First-principles data

trigonal InGa3Sb3As (space group P3m1) was studied in PET-OMat-S (machine-learned potential), where its cell volume per atom equals 30.1 Å3/atom.
B1 TaC (+1.5% uniaxial strain along [110]) was studied in r2SCAN+SOC, where its N(E) within ~0.2 eV of EF equals 0.304 states/eV per atom, its Fermi-surface average of vF equals 9.801 10⁵ m/s, its orientationally averaged unscreened plasma frequency equals 8.361 eV, its direction-averaged resistivity scaling figure of merit (ρ0λ) equals 7.055 10⁻¹⁶ Ω m², its E(ε) − E(0) equals 3.502 meV per atom and its uniaxial stress σ (positive in tension) equals 6.966 GPa. When unstrained TaC (Fm-3m) is measured, the plasma energy is 7.9 eV (fit to optical phase data).
Within HISS, rhombohedral NaRuF6 (space group R-3) (remark: doubtful: it relaxed to a cell whose proportions differ from the given one's by over 8%) is found to have an orientationally averaged effective hole mass (harmonic average) of 5.253 m0, a polycrystalline shear modulus in the Voigt-Reuss-Hill approximation of 6.09 GPa, a modulus of elasticity (Hill average) of 12.49 GPa, an elastic constant C11 of 11.83 GPa, an elastic constant C12 of -4.37 GPa and an elastic constant C13 of 3.63 GPa.
Ca2STe (space group P4/mmm) was studied in PBEsol+D3(BJ), where its computed direct band gap equals 1.479 eV.
CuAu-ordered CuAlSe2 (space group P-4m2) (-1.6% uniaxial strain along [110]) was studied in rVV10, where its E(ε) − E(0) equals 0.409 meV per atom and its uniaxial stress σ (positive in tension) equals -0.377 GPa.
monoclinic Li2AcBSe3S (space group Cm) was studied in PBEsol, where its cell volume per atom equals 20.4 Å3/atom.
ZrNbN2 (space group P-6) was studied in r²SCAN, where its theoretical density equals 7.174 g/cm^3, its mean nearest-neighbour distance equals 2.137 angstrom, its lattice parameter a equals 5.343 angstrom, its cell parameter along the c axis equals 5.959 angstrom and its avg. 1NN shell distance (Nb site) equals 2.160 angstrom.
Within r2SCAN+rVV10, hexagonal SnTe2 (space group P6_3/mmc) (remark: without LO-TO splitting) is found to have a highest optical phonon frequency at Γ of 138 cm-1.
zinc-blende BP (space group F-43m) was studied in PBEsol, where its cell volume per atom equals 11.6 Å3/atom. In the lab, BP (F-43m) shows a volume of 11.77 Å³/atom (diffraction).
trigonal CaTlO6Br (space group P312) (on the lattice of CaTlO6I) was studied in RS-DDH+SOC, where its computed direct band gap equals 2.949 eV.
Pb4Sn2S2Te3Se (space group C2) was studied in PBEsol (remark: doubtful: it relaxed to a cell whose proportions differ from the given one's by over 8%), where its ω_max(Γ) of the simulation cell equals 166.7 cm-1 and its ΔE_mix vs. Imm2 Pb2SnSSe2 and Imm2 Pb2SnSTe2 equals 7.985 meV per atom.
trigonal GaAlN2 (space group P3m1) was studied in LDA, where its CBM effective mass equals 0.24 m0.
tetragonal Be2STe (space group I-42d) (+3.6% biaxial strain in the (001) plane) was studied in DD-RSH-CAM, where its computed direct band gap equals 2.973 eV.
monoclinic H2CdO2 (space group Cm) was studied in r²SCAN (remark: without LO-TO splitting), where its highest optical phonon frequency at Γ equals 3777 cm-1. In the lab, H2CdO2 (P-3m1) shows a highest zone-centre phonon of 3607 cm⁻¹ (powder, infrared absorption).
Within PBEsol, rhombohedral Cd3Zn4Se7 (space group R3m) (-2% biaxial strain in the (0001) plane) is found to have a computed energy band gap of 0.56 eV.
tetragonal NbMo5Ir2 (space group P-4m2) was studied in PBEsol, where its lowest ω_opt(Γ) (< 0 if imaginary) equals 82.28 cm-1.
Ba4Zn2Bi3P (space group Cm) was studied in PBEsol, where its lowest ω_opt(Γ) (< 0 if imaginary) equals 33.36 cm-1.
Within HSE06, rhombohedral Ca2Co3Au (space group R-3m) (+1% biaxial strain in the (10-10) plane) is found to have a cell volume per atom of 18.8 Å3/atom.
Within PET-OMAD-S (machine-learned potential), Pb5Si7 (space group P3m1) (remark: doubtful: it relaxed to a cell whose proportions differ from the given one's by over 8%) is found to have a ΔHf of 0.41 eV atom⁻¹.
Within r²SCAN, rhombohedral MgCd3Se4 (space group R3m) is found to have a theoretical density of 4.987 g/cm^3, a mean nearest-neighbour distance of 2.624 angstrom, a lattice parameter a of 4.306 angstrom, a cell parameter along the c axis of 42.14 angstrom and a mean distance between the selenium site and the 4 closest atoms of 2.636 angstrom.
monoclinic GaAl5P5As (space group Cm) (-1% biaxial strain in the (001) plane) was studied in r2SCAN+D3(BJ), where its E(ε) − E(0) equals 2.486 meV per atom and its direction-averaged in-plane stress σip (positive for tension) equals -1.947 GPa.
Within MACE-MPA-0 (machine-learned potential), Ba4Si3O10 (space group I4/mmm) is found to have a lowest ω_opt(Γ) (< 0 if imaginary) of -270.0 cm-1.
tetragonal PbSe (space group I4/mmm) was studied in evGW@r2SCAN, where its computed energy band gap equals 0.75 eV. As measured, PbSe (phase not stated) has a band gap of 0.26 eV (300 K, thermal band gap).
tetragonal BaMgCu (space group P4/nmm) was studied in r²SCAN, where its cell volume per atom equals 30.4 Å3/atom.
Within HSE06, cubic La3YO (space group Pm-3m) (at 0.5 GPa) is found to have a cell volume per atom of 27.8 Å3/atom.
Within MACE-MPA-0 (machine-learned potential), hexagonal HfNi6Al (space group P-6m2) is found to have an elastic constant C44 of 53.54 GPa, a Voigt-Reuss-Hill Poisson ratio ν_VRH of 0.333, an isotropic aggregate VP of 5.128 km s⁻¹, a transverse sound velocity vt of the polycrystalline aggregate of 2.566 km s⁻¹ and a Debye temperature from elastic constants of 372.6 K.
Within SOGGA11, monoclinic Nb5Hf (space group C2/m) (-1.5% uniaxial strain along [100], other dimensions held) is found to have a N(E) within ~0.2 eV of EF of 1.465 states/eV per atom.
rhombohedral LaAlO3 (space group R-3) was studied in PBEsol, where its cell volume per atom equals 12.3 Å3/atom. In the lab, LaAlO3 (Pm-3m) shows a volume of 11.11 Å³/atom (diffraction).
rutile HfO2 was studied in r²SCAN, where its cell volume per atom equals 12.4 Å3/atom. As measured, HfO2 (P21/c) has a volume of 11.53 Å³/atom (diffraction).
Within GFN1-xTB (tight binding), MnP-type NiSi (space group Pnma) (+2% uniaxial strain along [100]) (remark: doubtful: it relaxed to a cell whose proportions differ from the given one's by over 8%) is found to have an E(ε) − E(0) of 1.232 meV per atom and a uniaxial stress σ (positive in tension) of 1.671 GPa.
Within LDA, tetragonal TiZn2Al (space group P4/mmm) is found to have a N(E) within ~0.2 eV of EF of 0.387 states/eV per atom and a Fermi-surface average of vF of 5.065 10⁵ m/s.
Within r²SCAN, Ga6N2P2SbAs (space group P1) is found to have a cell volume per atom of 18.4 Å3/atom.